Calculated properties

r²SCAN run on Cu3AsSe3S (Cm) (remark: without scattering by electrons) finished: lattice thermal conductivity along a at 300 K by the Boltzmann equation in r2SCAN = 3.96 W/(m K), lattice thermal conductivity along b at 300 K by the Boltzmann equation in r2SCAN = 4.10 W/(m K), lattice thermal conductivity along c at 300 K by the Boltzmann equation in r2SCAN = 3.82 W/(m K), mean lattice thermal conductivity with one isotope of each element at 300 K by the Boltzmann equation in r2SCAN = 3.94 W/(m K), lattice thermal conductivity in its best direction at 300 K by the Boltzmann equation in r2SCAN = 4.10 W/(m K)
HSE run on calcium zinc nitride (CaZn2N2) (No. 164) finished: calculated least direct gap = 1.94 eV [expt.: band gap 1.98 eV (trigonal, isostructural to CaMg2N2, ceramic, 10 K, photoluminescence)]
r²SCAN+rVV10 run on strontium silver selenide (SrAg2Se2) (No. 164) finished: density = 6.28 g/cm³, energy above competing phases = 12 meV/atom, cohesive energy = 3.74 eV/atom
r²SCAN run on Bi2O2(SO3) (No. 7) finished: density = 6.87 g/cm³, energy above competing phases = 69 meV/atom, cohesive energy = 4.06 eV/atom
HSE run on Suzuki-type Na6MgCl8 finished: volume = 23.7 Å³ per atom
r²SCAN run on A15 Mo3Ge (No. 223) finished: spread of the superconducting gap over the Fermi surface in r2SCAN, with any correction for spin-orbit coupling = 37 %, London penetration depth without defects in r2SCAN, with any correction for spin-orbit coupling = 41 nm, coherence length without defects in r2SCAN, with any correction for spin-orbit coupling = 480 nm, product of λ and the phonons' mean square energy = 273 meV², logarithmic mean energy of the phonons that couple in r2SCAN, with any correction for spin-orbit coupling = 22.7 meV
r²SCAN+rVV10 run on ZnSnSbAs (No. 9) finished: density = 5.67 g/cm³, energy above competing phases = 12 meV/atom, cohesive energy = 2.91 eV/atom
Boltzmann equation in r²SCAN, with Mg's mass set to 65.4 run on orthorhombic magnesium tin nitride, temperature: 300, mass of: Mg, mass: 65.4 finished: share of the lattice thermal conductivity that is tunnelling between modes at 300 K by the Boltzmann equation in r2SCAN, with one element's mass changed = 0.39 %, share of the heat-carrying phonons' scattering that is by four-phonon collisions at 300 K by the Boltzmann equation in r2SCAN, with one element's mass changed = 3.4 %, free path beyond which half of the heat is carried at 300 K by the Boltzmann equation in r2SCAN, with one element's mass changed = 230.6 nm, lattice thermal conductivity along a at 300 K by the Boltzmann equation in r2SCAN, with one element's mass changed = 48.95 W/(m K), lattice thermal conductivity along b at 300 K by the Boltzmann equation in r2SCAN, with one element's mass changed = 45.90 W/(m K), lattice thermal conductivity along c at 300 K by the Boltzmann equation in r2SCAN, with one element's mass changed = 54.61 W/(m K)
GGA-PBEsol run on zirconium copper oxide (Zr4CuO2) (No. 63) finished: shear modulus = 80 GPa, Young's modulus = 208 GPa
HSE run on Na4P2S6 (C2/m) finished: net moment = 0.00 μB per atom
r²SCAN run on Ta6W5Fe (Immm) finished: bulk modulus = 244 GPa
r²SCAN run on SrZnB2O5 (No. 5) finished: density = 3.98 g/cm³, energy above competing phases = 18 meV/atom, cohesive energy = 5.90 eV/atom
r²SCAN run on InGaTeO6 (P321) finished: density = 6.64 g/cm³, energy above competing phases = -1 meV/atom, cohesive energy = 4.36 eV/atom
the Bethe-Salpeter equation for an X-ray absorption spectrum (on r²SCAN's bands) run on potassium nitrite (No. 8) finished: cross-section at the first peak of the N K edge by the Bethe-Salpeter equation = 7.35 Mb
HSE run on magnesium zinc oxide (Mg2ZnO3) (No. 164) finished: calculated band gap = 5.03 eV
r²SCAN+rVV10 run on MgSnP2 (I-42d) finished: density = 3.43 g/cm³, energy above competing phases = -4 meV/atom, cohesive energy = 3.50 eV/atom
r²SCAN run on calcium titanium tin oxide (CaTi2SnO6) (No. 38) finished: density = 4.54 g/cm³, energy above competing phases = 39 meV/atom, cohesive energy = 6.14 eV/atom
r²SCAN run on intermetallic FeIr2 (No. 71) finished: shear modulus = 140 GPa, Young's modulus = 360 GPa
r²SCAN run on titanium ruthenium silicide (Ti3Ru4Si) (No. 166), (02-21)-oriented surface finished: surface energy = 3.02 J/m²
r²SCAN run on intermetallic Sc2GaSn3 (No. 38), (113)-oriented surface finished: surface energy = 0.86 J/m²
r²SCAN+rVV10 run on ZnSiBi2 (No. 122), (114)-oriented surface finished: surface energy = 0.60 J/m²
r²SCAN+rVV10 run on Ag2HgSnTe3S (No. 8) finished: net moment = 0.00 μB per atom
isotropic Eliashberg theory in r²SCAN run on delta′-Ti2N (I41/amd) finished: superconducting temperature by isotropic Eliashberg theory = 0.0 K
r²SCAN run on sodium gallium germanide (Na5GaGe2) (No. 72) finished: calculated band gap = 0.00 eV